In experiments on TaNi2 (I4/mmm), the volume is 13.11 Å³/atom (diffraction). C11b TaNi2 was studied in PBEsol, where its atomic volume equals 12.8 A^3/atom. Within HSE06, V5Mo2 (space group I4/mmm, tetragonal) (P = 10 GPa) is found to have a calculated bandgap of 0.00 eV. ScVO2Br2 (space group Pmm2) was studied in r2SCAN+D3(BJ)-ATM, where its maximum atom-resolved spin moment equals 1.657 Bohr magnetons and its energy relative to the composition-weighted average of ScOBr and VOBr in their Pmmn forms equals 17.99 meV per atom. Pb6CdSe7 (space group I4/mmm) (+0.5% biaxial strain in the (110) plane) was studied in GFN1-xTB (tight binding), where its atomic volume equals 26.3 A^3/atom. Au3NbSe2STe (space group Cm, monoclinic) was studied in HISS, where its bulk modulus equals 33 GPa. Within HSEsol, MgPb2ZnSe4 (space group P-42m, tetragonal) (lattice parameters set to MgCd2ZnSe4 values) is found to have a calculated bandgap of 0.32 eV. Within SevenNet-0 (machine-learned potential), Be2CdZnTe4 (space group P3m1, trigonal) is found to have a ΔHf of -0.38 eV per atom. Rb4IrO4 (space group C2/m) was studied in SCAN+rVV10, where its magnetic moment equals 0.33 μB/atom. Within r2SCAN+D3(BJ)-ATM, NaBC (space group P6_3/mmc, hexagonal) (under biaxial strain of -1.5% in the (0001) plane) (remark: doubtful) is found to have a low-frequency dielectric constant of 10.3. MgZn2CdSTe3 (space group Pm, monoclinic) was studied in PBEsol (remark: doubtful), where its relative permittivity εr (electronic contribution, averaged over directions) equals 7.624 and its long-wavelength index of refraction (isotropic average) equals 2.761. Within r2SCAN+SOC, Cs3RbAu2P2 (space group Pm, monoclinic) is found to have a hole conductivity effective mass (directional harmonic mean) of 0.994 m_e. AgCu2PSe4 (space group I-42m, tetragonal) was studied in HSE06, where its electron effective mass m* equals 0.13 m_e. Within SG4, AgHg2GaTe4 (space group I-42m, tetragonal) (remark: without LO-TO splitting) is found to have an ω_max(Γ) of 195 cm⁻¹. Within BLYP, Na2ZrF6 (sodium hexafluorozirconate) (space group P-62m, hexagonal) is found to have a calculated direct band gap of 6.571 eV. Mg2NbZn3 (space group P4/mmm, tetragonal) was studied in AM05, where its atomic volume equals 16.4 A^3/atom. Within PET-OMat-S+D3(BJ) (machine-learned potential), B2PAs (space group I-42d, tetragonal) is found to have an atomic volume of 12.4 A^3/atom. Within r2SCAN, SiSn (space group Pmma) (at 4 GPa) is found to have a longest Si–X distance (X = first-shell neighbor) of 2.553 Å and a volumetric change of -5.436 %. Experiment gives InAs (wurtzite, P63mc) a band gap of 0.48 eV (nanostructure, 10 K, polarized photocurrent spectroscopy). Within HSE06, wurtzite indium arsenide (space group P6_3mc, hexagonal) (ε_[11-20] = -1%, uniaxial) is found to have a calculated direct band gap of 0.415 eV, a strain energy of 0.728 meV per atom and an applied uniaxial stress (σ > 0 for tension) of -0.828 GPa. Within PBEsol, MgCu2Ga (space group P4/mmm) is found to have an atomic volume of 13.8 A^3/atom. orthorhombic silicon disulfide (space group Ibam, orthorhombic) (uniaxial ε_[100] = -1.5%, ε⊥ = 0) was studied in DD-RSH-CAM, where its calculated direct band gap equals 5.510 eV. TiWP2 (space group P-3m1, trigonal) was studied in PBEsol, where its ΔHf equals -0.87 eV per atom. Within MACE-MPA-0 (machine-learned potential), Hf4NiZn (space group Cmmm, orthorhombic) (lattice parameters set to Hf4PdZn values) is found to have a lowest zone-centre optic mode frequency (negative when imaginary) of -52.07 cm⁻¹. Hg3Zn3S4Te2 (space group Cm, monoclinic) was studied in PBEsol, where its VRH shear modulus G equals 19.94 GPa, its VRH Young's modulus equals 53.60 GPa, its maximum phonon frequency at Γ (simulation cell) equals 302.9 cm⁻¹, its ν_VRH equals 0.344, its polycrystalline P-wave velocity equals 3.577 km s⁻¹ and its transverse wave speed cT in a polycrystalline solid equals 1.746 km s⁻¹. Within r2SCAN, CuFe2IO6 (space group R3) is found to have a maximum atom-resolved spin moment of 3.856 Bohr magnetons. In experiments on NbCr2 (Fd-3m), the volume is 14.13 Å³/atom (diffraction). NbCr2 (space group I4_1/amd, tetragonal) was studied in HSE12s, where its atomic volume equals 13.4 A^3/atom. ScCo2Sn (space group Fm-3m, cubic) (under biaxial strain of -1.5% in the (001) plane) was studied in PBEsol, where its lowest zone-centre optic mode frequency (negative when imaginary) equals 185.4 cm⁻¹. Y2Ir2Ga (space group Immm, orthorhombic) was studied in SevenNet-0 (machine-learned potential), where its VRH shear modulus G equals 27.95 GPa, its VRH Young's modulus equals 78.06 GPa, its ν_VRH equals 0.397, its polycrystalline P-wave velocity equals 3.993 km s⁻¹, its transverse wave speed cT in a polycrystalline solid equals 1.652 km s⁻¹ and its ΘD (elastic) equals 203.4 K. Within HSE06+D3(BJ), NaVOCl4 (space group C2) is found to have a calculated direct band gap of 2.526 eV. ZnIn2SnN4 (space group I-4, tetragonal) was studied in SCAN0, where its calculated bandgap equals 1.58 eV. Within HSE06, VSi (space group Pnma) (on the lattice of TiSi) is found to have a calculated bandgap of 0.00 eV. Ir2NiAu2 (space group R-3m, rhombohedral) was studied in optB88-vdW, where its DOS within ~0.2 eV of EF equals 1.048 states/eV per atom, its spin polarization around the Fermi energy equals -9.14 % and its maximum atom-resolved spin moment equals 0.134 Bohr magnetons. Within PBEsol, AgTlGeF6 (space group P312, trigonal) (under biaxial strain of -1.5% in the (0001) plane) (remark: without LO-TO splitting) is found to have an ω_max(Γ) of 569 cm⁻¹.